At the PBEsol level, Ni2Co3Ir [Amm2, #38] shows a lowest optical phonon frequency at Γ (imaginary shown as negative) of 114.8 1/cm.

At the rVV10 level, face-centered cubic Rn shows a hole effective mass m_h* harmonically averaged over directions of 0.836 m₀.

According to PBEsol, Nb2Ta2Ti2C3 [C2/m, #12] has a volume per atom of 13.4 Å^3/atom.

According to r2SCAN, K3ClBr2 [P-3m1, #164] has a C33 of 24.36 GPa, a C44 of 13.83 GPa, a ν_H of 0.269, a polycrystalline P-wave velocity of 3.402 km/s, a polycrystalline shear wave velocity of 1.911 km/s and a θ_D from the mean sound velocity of 194.7 K.

According to PBEsol+SOC, Cu2EuSi2 [I4/mmm, #139] (16 GPa) has a density of states N(E) averaged over approximately E_F ± 0.2 eV of 1.143 states/eV per atom, a maximum atom-resolved spin moment of 6.292 Bohr magnetons and a highest atom-resolved orbital moment m_L in absolute value of 0.559 Bohr magnetons.

According to vdW-DF3-opt2, Cu2Mg2Ba3Sb4 [P-3m1, #164] (remark: doubtful: the gap is so narrow that the bands may be inverted) has an electron effective mass m* of 0.58 m₀.

According to SCAN, Cu4CaSbAs [Cmmm, #65] has a density of states N(E) averaged over approximately E_F ± 0.4 eV of 0.225 states/eV per atom.

At the HSE06 level, PtCo2Ni2Si10 [R3m] (at 3 GPa) shows a volume per atom of 13.0 Å^3/atom.

According to PBEsol, RbSeO2F [P2_1/m, #11] has a volume per atom of 20.0 Å^3/atom.

At the HSE06 level, Ba2PbWO6 [C2/m] shows a volume per atom of 16.1 Å^3/atom.

According to r²SCAN+D3(BJ), LaZnGa [P63/mmc] has a density of states N(E) averaged over approximately E_F ± 0.2 eV of 0.523 states/eV per atom.

According to PBEsol, FeNa2H4 [Fmmm, #69] (spin spiral, turn angle 120°) has a density of states N(E) averaged over approximately E_F ± 0.4 eV of 0.603 states/eV per atom, a maximum atom-resolved spin moment of 0.000 Bohr magnetons and an energy difference E − E(ferromagnetic start) of 57.38 meV per Fe atom.

According to r²SCAN+D3(BJ), BiInSb2S3Te3 [Pm, #6] has an electron effective mass m* of 0.23 m₀.

At the r2SCAN level, Al6Mg2N [Fm-3m, #225] shows a volume per atom of 15.7 Å^3/atom.

According to MACE-MPA-0 (machine-learned potential), V5MgO12 [C2, #5] (-2% uniaxial deformation along [100]) has a volume per atom of 14.2 Å^3/atom.

At the r2SCAN level, NbTa2N3 [P-6, #174] ((0001) biaxial strain, ε = +1.5%) shows a density of states N(E) averaged over approximately E_F ± 0.2 eV of 0.099 states/eV per atom, a strain energy E_s of 10.01 meV/atom and an avg. in-plane stress (+ = tension) of 9.485 GPa.

At the MACE-MPA-0 (machine-learned potential) level, Li2PbO3 [Cmc21] shows a formation enthalpy of -1.54 eV per atom.

According to DD-r²SCANH, InTlF2 [Amm2, #38] has a theoretical band gap of 2.90 eV.

According to PBEsol, Mg6Hg2S7Se [P3m1, #156] (lattice fixed to that of Hg2Cd6S7Se) has a hole effective mass m_h* harmonically averaged over directions of 0.456 m₀.

According to HSEsol, AgPd2Cr [P4/mmm, #123] (16 GPa) has a density of states N(E) averaged over approximately E_F ± 0.2 eV of 0.406 states/eV per atom, a DOS spin polarization near E_F of 52.26 % and a maximum atom-resolved spin moment of 3.673 Bohr magnetons.

At the PBEsol level, Ni2SiO4 [Fd-3m, #227] ((001) biaxial strain, ε = +2%) shows a volume per atom of 9.4 Å^3/atom. Measurements on unstrained Ni2SiO4 (Fd-3m) find a volume of 9.30 Å³/atom (296 K, diffraction).

At the PBEsol level, B1 NpS ((001) biaxial strain, ε = +1.6%) shows a volume per atom of 20.3 Å^3/atom.

According to r2SCAN, NbAu6Ag [C2/m] has a formation enthalpy of -0.05 eV per atom.

At the HSE06 level, CuCsAs [C2/m, #12] shows a volume per atom of 32.1 Å^3/atom.